Crystal	Space group	Case	Functional	V/N [Å3/atom]	lab value
NiB	Cmcm	-1.5% uniaxial strain along [010]	DFT-PBEsol	8	unstrained NiB (Cmcm): volume 8.02 Å³/atom (diffraction)